1. ordered Si$_{0.3}$Ge$_{0.7}$ (R3m), (0001) in-plane biaxial strain of +2%: r²SCAN lowest zone-centre optic mode frequency (negative when imaginary) 52.12 cm⁻¹
2. ZrSnTe$_{4}$ (zirconium tin telluride) (P2/m): rVV10 heat of formation -0.43 eV/atom
3. Ba$_{2}$CdCu intermetallic (R3m): TPSS mean density of states in a window of roughly ±0.2 eV centred on E$_{F}$ 0.864 states/eV per atom, mean carrier speed at the Fermi energy 3.892 10⁵ m/s
4. ordered Ca$_{2}$PCl$_{0.5}$I$_{0.5}$ (R-3m): HSE calculated smallest direct gap 2.750 eV, directionally averaged hole effective mass (harmonic mean) 0.706 m_e, Hill shear modulus 21.57 GPa, polycrystalline Young's modulus (Hill) 53.95 GPa, elastic stiffness constant C$_{11}$ 77.18 GPa, elastic stiffness constant C$_{12}$ 23.44 GPa
5. Sc$_{3}$C$_{2}$ (scandium carbide) (P-3m1): TM heat of formation -0.50 eV/atom
6. Hf3TaN (Pm-3m): rev-vdW-DF2 heat of formation -0.77 eV/atom
7. La$_{2}$Cu$_{2}$Sn intermetallic (Cmmm): PET-OMat-S (machine-learned potential) Hill shear modulus 20.42 GPa, polycrystalline Young's modulus (Hill) 54.86 GPa, ν$_{VRH}$ 0.343, polycrystalline longitudinal sound velocity 3.454 km s⁻¹, transverse wave speed c$_{T}$ in a polycrystalline solid 1.687 km s⁻¹, Debye temperature derived from elastic moduli 194.9 K
8. VTaO5 (C2/c): GGA-PBEsol (remark: without LO-TO splitting) highest optical phonon frequency at Γ 1009 cm⁻¹
9. LiYTe$_{2}$ (lithium yttrium telluride) (P3m1): HSE (remark: doubtful: it includes the strain energy of another functional's geometry) heat of formation -1.52 eV/atom
10. 3R-MoS$_{2}$, ε_[1-100] = +1%, uniaxial: HSE06+D3 (remark: without LO-TO splitting) highest optical phonon frequency at Γ 493 cm⁻¹ [expt.: unstrained MoS2 (P63/mmc): highest zone-centre phonon 470 cm⁻¹ (300 K, infrared reflectivity)]
11. YInSc$_{2}$Al$_{2}$N$_{6}$ (Cm): optB88-vdW (remark: doubtful: it includes the strain energy of another functional's geometry) formation energy referenced to the C2/m phases of YScAlN$_{3}$ and InScAlN$_{3}$ -1.836 meV/atom
12. Ga$_{2}$B$_{4}$As$_{3}$Sb$_{3}$ (P3m1), (0001) in-plane biaxial strain of +2%: GGA-PBEsol V/N 19.3 Å³ per atom
13. CrTe$_{2}$ (chromium telluride) (Cmcm): rVV10 net magnetization 0.00 μB per atom [expt.: CrTe2 (P-3m1): saturation moment per atom 0.7 μB (magnetisation)]
14. Cu2SiS3 (Imm2): HSE heat of formation -0.57 eV/atom
15. WPt2 (Immm): GGA-PBEsol mean density of states in a window of roughly ±0.2 eV centred on E$_{F}$ 0.555 states/eV per atom, mean carrier speed at the Fermi energy 5.623 10⁵ m/s
16. Ti$_{3}$VC$_{2}$N$_{2}$ (R-3m): PET-OMat-S (machine-learned potential) elastic stiffness constant C$_{44}$ 186.5 GPa, ν$_{VRH}$ 0.220, polycrystalline longitudinal sound velocity 9.665 km s⁻¹, transverse wave speed c$_{T}$ in a polycrystalline solid 5.794 km s⁻¹, Debye temperature derived from elastic moduli 895.7 K
17. BeCd$_{2}$Zn$_{5}$S$_{8}$ (beryllium cadmium zinc sulfide) (R3m): HSE heat of formation -0.90 eV/atom
18. Al4GeHfO10 (Amm2), at 5 GPa: HSE calculated smallest direct gap 6.110 eV
19. ordered Cd$_{0.5}$Hg$_{0.25}$Zn$_{0.25}$Se (Pmm2): MACE-MPA-0 (machine-learned potential) Hill shear modulus 14.91 GPa, polycrystalline Young's modulus (Hill) 40.07 GPa, ν$_{VRH}$ 0.343, polycrystalline longitudinal sound velocity 3.270 km s⁻¹, transverse wave speed c$_{T}$ in a polycrystalline solid 1.597 km s⁻¹, Debye temperature derived from elastic moduli 174.6 K
20. TiWC$_{2}$ (titanium tungsten carbide) (R3m): r²SCAN V/N 10.3 Å³ per atom
21. Heusler VNi$_{2}$Sn (Fm-3m): r²SCAN mass per unit volume 8.748 g cm⁻³, ⟨d$_{NN}$⟩ 2.606 Å, a-axis length 6.018 Å, mean distance between the vanadium site and the 8 closest atoms 2.606 Å [expt.: a = 6.035 Å (diffraction)]
22. V$_{2}$Pd$_{8}$NiRu intermetallic (C2/m): PET-OMat-S (machine-learned potential) (remark: without LO-TO splitting) highest optical phonon frequency at Γ 230 cm⁻¹
23. AgCu$_{2}$AsS$_{4}$ (Pmn2$_{1}$): r2SCANh calculated energy band gap 0.97 eV
24. β-Co$_{2}$P$_{2}$O$_{7}$: r2SCAN+rVV10 net magnetization 0.55 μB per atom
25. La$_{2}$O$_{2}$Se (I4/mmm), (001) biaxial strain, ε$_{∥}$ = +1%, ε$_{⊥}$ = 0: r²SCAN ⟨d$_{NN}$⟩ 2.594 Å, shortest center-to-vertex distance in the Se coordination polyhedron 3.478 Å, longest Se–neighbour distance in the first coordination sphere 4.419 Å
26. ordered Ga$_{0.8}$Al$_{0.2}$As (I-4m2): GGA-PBEsol lowest zone-centre optic mode frequency (negative when imaginary) 58.49 cm⁻¹
27. MgMnNi4Au2N2 (I4/mmm): GGA-PBEsol (remark: not the ground state) compression modulus 195 GPa
28. FePt$_{5}$ intermetallic (Cmmm): GGA-PBEsol net magnetization 0.76 μB per atom
29. Ag$_{3}$As$_{11}$ (silver arsenide) (Cm), (001) in-plane biaxial strain of +1%: r²SCAN V/N 25.3 Å³ per atom
30. PdAgSn$_{4}$ intermetallic (P4/mmm): WC calculated energy band gap 0.00 eV
31. RhBiSe (rhodium bismuth selenide) (P2$_{1}$3): r²SCAN mass per unit volume 10.19 g cm⁻³, ⟨d$_{NN}$⟩ 2.608 Å, a-axis length 6.340 Å, mean distance between the bismuth site and the 4 closest atoms 2.711 Å [expt.: density 10.47 g/cm³ (pyrite type, 298 K, ordered, X-ray density), a = 6.283 Å]
32. ordered Sc$_{0.5}$Al$_{0.5}$N (C2/m), ε_[100] = -1%, uniaxial: r²SCAN V/N 9.9 Å³ per atom